First-principles data

Task: estimate the r2SCAN result for tetragonal InRhHf4 (space group #123) ((001) biaxial strain, ε = +2.4%) (remark: without LO-TO splitting).
Answer: maximum zone-center phonon frequency (no LO-TO splitting) 174 cm^-1

Q: What does rev-vdW-DF2 give for rhombohedral Sn2BaN2 (space group #166) (remark: without LO-TO splitting)?
A: The maximum zone-center phonon frequency (no LO-TO splitting) is 449 cm^-1.

Task: estimate the HSE06 result for orthorhombic Sc3Sb2Se (space group #71) (-1.2% axial strain in the [100] direction) (remark: without LO-TO splitting).
Answer: maximum zone-center phonon frequency (no LO-TO splitting) 246 cm^-1

Task: estimate the HSE06+D3 result for HfPtS4 (space group P-3m1) (remark: without LO-TO splitting).
Answer: maximum zone-center phonon frequency (no LO-TO splitting) 351 cm^-1

Q: What does r2SCAN give for monoclinic Al2SSe2 (space group #9) (lattice fixed to that of Ga2SSe2) (remark: without LO-TO splitting)?
A: The maximum zone-center phonon frequency (no LO-TO splitting) is 491 cm^-1.

Task: estimate the PET-OMAD-S (machine-learned potential) result for rhombohedral HgBeS2 (space group #160) (remark: without LO-TO splitting).
Answer: maximum zone-center phonon frequency (no LO-TO splitting) 591 cm^-1

Q: What does vdW-DF-cx give for Mg3IrAu2 (space group P4/mmm) (remark: without LO-TO splitting)?
A: The maximum zone-center phonon frequency (no LO-TO splitting) is 329 cm^-1.

Task: estimate the PBEsol result for NaICl2 (space group C2/c) (remark: without LO-TO splitting).
Answer: maximum zone-center phonon frequency (no LO-TO splitting) 263 cm^-1

Q: What does PET-OMat-S (machine-learned potential) give for monoclinic GaIn3SeS3 (space group #6) ((001) biaxial strain, ε = -2%) (remark: without LO-TO splitting)?
A: The maximum zone-center phonon frequency (no LO-TO splitting) is 327 cm^-1.

Q: What does PBEsol give for rhombohedral AlCu2Ba (space group #166) (+2.25% axial strain in the [0001] direction) (remark: without LO-TO splitting)?
A: The maximum zone-center phonon frequency (no LO-TO splitting) is 325 cm^-1.

Q: What does PET-OMat-S (machine-learned potential) give for V3Co2Ir (space group C2/m) (remark: without LO-TO splitting)?
A: The maximum zone-center phonon frequency (no LO-TO splitting) is 263 cm^-1.

Q: What does PBEsol give for corundum V2O3 (space group R-3c) (-1% biaxial strain in the (11-20) plane) (remark: without LO-TO splitting)?
A: The maximum zone-center phonon frequency (no LO-TO splitting) is 647 cm^-1.

Task: estimate the PET-OMAD-S (machine-learned potential) result for monoclinic Zn2Cd2Se3Te (space group #6) (+6.75% [001]/[010] shear strain) (remark: without LO-TO splitting).
Answer: maximum zone-center phonon frequency (no LO-TO splitting) 208 cm^-1

Q: What does BEEF-vdW give for cubic ZrHf3N (space group #221) (remark: without LO-TO splitting)?
A: The maximum zone-center phonon frequency (no LO-TO splitting) is 463 cm^-1.

Q: What does MACE-MPA-0 (machine-learned potential) give for RbAuSeTe2 (space group C2/c) (remark: without LO-TO splitting)?
A: The maximum zone-center phonon frequency (no LO-TO splitting) is 188 cm^-1.

Q: What does optB88-vdW give for tetragonal Sb2O2Se (space group #139) (remark: without LO-TO splitting)?
A: The maximum zone-center phonon frequency (no LO-TO splitting) is 411 cm^-1.

Task: estimate the r2SCAN result for Sc4SiO8 (space group C2/m) (remark: without LO-TO splitting).
Answer: maximum zone-center phonon frequency (no LO-TO splitting) 927 cm^-1

Q: What does PBEsol give for monoclinic niobium diarsenide (space group #12) (remark: without LO-TO splitting)?
A: The maximum zone-center phonon frequency (no LO-TO splitting) is 294 cm^-1.
Experiment gives NbAs2 (C2/m) a highest zone-centre phonon of 300 cm⁻¹ (monoclinic, single crystal, 10 K, polarized Raman scattering).

Task: estimate the PBEsol result for tetragonal AcAgPH (space group #129) (+1.2% [100]/[001] shear strain) (remark: without LO-TO splitting).
Answer: maximum zone-center phonon frequency (no LO-TO splitting) 913 cm^-1

Q: What does LDA give for tetragonal Zn2Ba2OSe2F2 (space group #139) (remark: without LO-TO splitting)?
A: The maximum zone-center phonon frequency (no LO-TO splitting) is 353 cm^-1.

Q: What does PBEsol give for tetragonal ordered Sr0.75Ca0.25Cl2 (space group #139) (remark: without LO-TO splitting)?
A: The maximum zone-center phonon frequency (no LO-TO splitting) is 213 cm^-1.

Task: estimate the PET-OMat-S (machine-learned potential) result for monoclinic ordered HgSe0.5S0.5 (space group #12) (lattice fixed to that of Pb2SeS) (remark: without LO-TO splitting).
Answer: maximum zone-center phonon frequency (no LO-TO splitting) 322 cm^-1

Q: What does PBEsol give for tetragonal PdPtHf4 (space group #123) (under uniaxial strain of +2.4% in the [001] direction, other dimensions fixed) (remark: without LO-TO splitting)?
A: The maximum zone-center phonon frequency (no LO-TO splitting) is 168 cm^-1.

Q: What does r2SCAN give for monoclinic Sn4Cu2Ni (space group #12) (remark: without LO-TO splitting)?
A: The maximum zone-center phonon frequency (no LO-TO splitting) is 230 cm^-1.